DFT results

[r²SCAN] monoclinic indium metal (In) [C2/m, monoclinic] (remark: doubtful: it includes the strain energy of another functional's geometry): relative total energy (R-3m phase taken as zero) = 4.52 meV/atom
[PBE] InGaAlP3 [Imm2], +1% biaxial strain in the (001) plane: lowest optical phonon frequency at Γ (imaginary shown as negative) = 76.32 cm⁻¹, relative permittivity εr (electronic contribution, averaged over directions) = 10.09, orientationally averaged refractive index in the long-wavelength limit = 3.177
[PBE] triclinic FeMn4C2 [P1, triclinic]: largest atomic spin magnetic moment = 1.970 Bohr magnetons
[r²SCAN] hexagonal AgScO2 [P63/mmc, hexagonal]: lowest optical phonon frequency at Γ (imaginary shown as negative) = 39.63 cm⁻¹, relative permittivity εr (electronic contribution, averaged over directions) = 5.378, orientationally averaged refractive index in the long-wavelength limit = 2.319, linear birefringence (e-ray index minus o-ray index) = -0.091
[LDA] tr6-calcium digermanide: mean atomic volume = 22.2 Å³/atom
[PBEsol] trigonal lithium metaniobate, uniaxial [1-100] strain of -1%: mean atomic volume = 10.5 Å³/atom [experimental value: unstrained LiNbO3 (R3c): volume 10.62 Å³/atom (300 K, diffraction)]
[HSE06] ScGaN2 [P3m1], on the lattice of InGaN2: calculated smallest direct gap = 3.243 eV
[PBEsol] CoAuAg2 [Pmm2], spins alternating (100) planes: density ρ = 12.79 g/cc, mean NN distance = 2.722 Å
[LDA] hexagonal GaIr3 [P63/mmc, hexagonal]: electronic DOS in a window of about ±0.2 eV centered on the Fermi energy = 1.023 states/eV per atom
[PBEsol] CoB [Pnma], -3.6% uniaxial strain along [100]: mean atomic volume = 7.5 Å³/atom [experimental value: unstrained CoB (Pnma): volume 7.86 Å³/atom (diffraction)]
[PBE] tetragonal zirconium titanate (ZrTiO4) [I-4m2, tetragonal]: ΔHf = -3.23 eV per atom [experimental value: ZrTiO4 (Pbcn): formation enthalpy -2024.1 kJ/mol (298 K)]
[PBEsol] trigonal AlGa2P2Sb [P3m1, trigonal]: ΔHf = -0.28 eV per atom
[PBE] hexagonal GaI3O9 [P63, hexagonal], (0001) plane strained biaxially by +2.4%: energy relative to the unstrained structure = 2.881 meV/atom, average in-plane normal stress (+ tensile, − compressive) = 1.407 GPa
[MACE-MPA-0+D3(BJ) (machine-learned potential)] monoclinic Mo4SeS7 [Cm, monoclinic] (remark: without LO-TO splitting): ω_max(Γ) = 484 cm⁻¹
[LDA] hexagonal palladium monosilicide (PdSi) [P63/mmc, hexagonal]: ΔHf = -0.47 eV per atom [experimental value: PdSi (Pnma): formation enthalpy -57.7 kJ/mol, or -0.299 eV/atom (298 K)]
[PBE] cubic InFe3 [Pm-3m, cubic] (remark: without LO-TO splitting): ω_max(Γ) = 257 cm⁻¹